DFT results

We ran r²SCAN+U on layered LiVO2 (#166) (remark: the magnetic order is undecided) and found that its largest atomic moment is 1.48 μB and its magnetisation is 0.00 T.
We ran a test of r²SCAN+U's magnetic order (no splitting calculated) on NiTeO4 (#14) and found that its mean altermagnetic splitting in HSE06 is 0.000 eV.
When Li2InGaSe4 (#82) is calculated with DFT-HSE06, the calculated band gap is 2.88 eV.
We ran DFT-r2SCAN on SrI2 (P42/mnm) and found that its density is 3.84 g/cm³, its energy above competing phases is 20 meV/atom and its cohesive energy is 3.37 eV/atom. As measured, SrI2 (Pbca) has a density of 4.55 g/cm³ and a cohesive energy of 224.2 kcal/mol.
When Pt3AgO (#10) is calculated with DFT-r2SCAN, the volume is 14.7 Å³ per atom.
We ran DFT-r2SCAN on Na2MgSc2Te5(0001) (#156) and found that its surface energy is 0.44 J/m².
When Sr2TeO5 (#12) (non-spin-polarized) is calculated with DFT-r2SCAN, the formation energy is -2.32 eV per atom.
When LiBe3BO5 (#4) is calculated with derived from r²SCAN and from diffusion Monte Carlo on cohesion (with LDA's fixed nodes), the cohesive energy per volume by diffusion Monte Carlo is 0.864 eV/Å³.
We ran DFT-r2SCAN on Ca3La2MgTa2O12 (P1) and found that its volume is 13.0 Å³ per atom.
We ran r²SCAN+rVV10 on BiInNbTe5 (#1) (remark: the magnetic order is undecided) and found that its magnetic moment is 0.04 μB per atom.
We ran r²SCAN+rVV10 on rhombohedral AgBiSe2 (R-3m) and found that its volume is 24.4 Å³ per atom. In the lab, AgBiSe2 (R-3m) shows a volume of 24.77 Å³/atom (diffraction).
When magnesium metasilicate (#12) is calculated with DFT-r2SCAN, the formation energy is -2.99 eV per atom. When MgSiO3 (Pbca) is measured, the formation enthalpy is -1546 kJ/mol (298.15 K, critical evaluation of calorimetric and phase-equilibrium data).